V2CdBr6, atomically thin sheet; DFT (LDA); ionization potential 4.76 eV
PbTe2 (space group Pnnm, orthorhombic), (001) surface plane, d_slab = 4.7 Å; HISS+SOC; ionization potential 4.97 eV
BaMgF4 (space group Cmc2_1, orthorhombic), (010) surface plane, d_slab = 21.9 Å; DFT-PBEsol; ionization potential 8.03 eV
CdAlSbS (space group R3m, rhombohedral), (11-20) surface plane, d_slab = 6.4 Å; DFT-r2SCAN; ionization potential 5.51 eV
barytocalcite BaCaC2O6, (010) surface plane, d_slab = 7.8 Å; r2SCAN+D3(BJ)-ATM; ionization potential 5.78 eV
ordered GeS0.5Se0.5 (space group Pmc2_1, orthorhombic), atomically thin sheet, 1-layer; rev-vdW-DF2; ionization potential 4.80 eV [experimental value: GeS0.5Se0.5 (alloy, Pnma): ionisation energy = 5.6 eV (XPS)]
Y2CS (space group P6_3/mmc, hexagonal), (11-20) surface plane, d_slab = 5.5 Å; DFT (LDA); ionization potential 3.62 eV
tetragonal HfO2, (101) surface plane, d_slab = 14.6 Å; DFT-PBEsol; ionization potential 6.80 eV
Sb6S4Se2Te3 (space group Cm, monoclinic), atomically thin sheet, N = 2 layers; r2SCAN+D3(BJ) (remark: doubtful); ionization potential 4.81 eV
ordered SnS0.5Se1.5 (space group Cm, monoclinic), atomically thin sheet, 1-layer; DFT (LDA) (remark: doubtful); ionization potential 6.24 eV
AlSiO3, slab cut parallel to the (10-10) plane, thickness ≈ 8 Å, indices referred to the ordered cell; DFT-PBEsol; ionization potential 5.92 eV
Sc2InAl2N5 (space group Imm2, orthorhombic), (010) surface plane, d_slab = 4.4 Å; DFT-HSE06; ionization potential 4.63 eV
NbVO5 (space group P2_1/m, monoclinic), (010) surface plane, d_slab = 5.5 Å; DFT-HSE06; ionization potential 8.30 eV
P2S3 (space group Pmn21), sheet, 2 layers; rVV10; ionization potential 6.15 eV
CdCl2 (space group R-3m, rhombohedral), atomically thin sheet, N = 3 layers; r2SCAN+D3(BJ); ionization potential 8.34 eV
ScHfTaO6 (space group P4_2nm, tetragonal), (100) surface plane, d_slab = 4.8 Å; DFT-PBEsol; ionization potential 7.74 eV